At the r2SCAN level, La₂HfN₂O₂ in P6̄m2 shows a cell volume per atom of 16 Å^3/atom.

At the PET-MAD-S 1.6 (machine-learned potential) level, In₃AuP₄ in Pmmm shows a cell volume per atom of 21 Å^3/atom.

According to PBE, L12 trinickel silicide (+2.4% biaxial strain in the (111) plane) has a cell volume per atom of 11 Å^3/atom.

According to PBEsol, Pb₇Bi₄Se₁₃ in C2/m (+0.5% uniaxial strain along [100]) has a cell volume per atom of 29 Å^3/atom. Measurements on unstrained Pb7Bi4Se13 (C2/m) find a volume of 28.80 Å³/atom (300 K, diffraction).

At the r2SCAN level, sodium hexafluoroindate in Fm3̄m shows a calculated Eg (direct) of 5.717 eV.

According to MACE-MPA-0 (machine-learned potential), SnWO₅ in I4mm (remark: without LO-TO splitting) has a highest Γ-point phonon frequency of 929 1/cm.

At the SevenNet-l3i5 (machine-learned potential) level, SrCaCu₂S₄ in P4/mmm shows a lowest zone-center optical phonon frequency (negative if imaginary) of 62.74 1/cm.

According to r2SCAN, yttrium oxytelluride in I4/mmm has a cell volume per atom of 19 Å^3/atom.

At the PBEsol level, AlInGa₂S₆ in R3 (+2.4% biaxial strain in the (0001) plane, other dimensions held) shows an average nearest-neighbor distance of 2.456 Å, a shortest In–neighbor distance in the first coordination shell of 2.572 Å and a longest In–X distance (X = first-shell neighbor) of 2.716 Å.

At the PET-MAD-S 1.6 (machine-learned potential) level, Mg₄Se₃Te in P3m1 shows a C44 of 13.94 GPa, a polycrystalline Poisson's ratio ν (Hill average) of 0.339, a longitudinal wave speed cL in a polycrystal of 4.379 km/s, an aggregate shear-wave velocity VS of 2.160 km/s and a Debye temperature from elastic constants of 237.5 K.

At the MACE-MPA-0 (machine-learned potential) level, TaNb₅N₆ in P3m1 (remark: without LO-TO splitting) shows a highest Γ-point phonon frequency of 526 1/cm.

At the HSE06@PBE level, W4S3Se5 in P3m1 (-3% biaxial strain in the (0001) plane) shows a calculated Eg (direct) of 2.044 eV.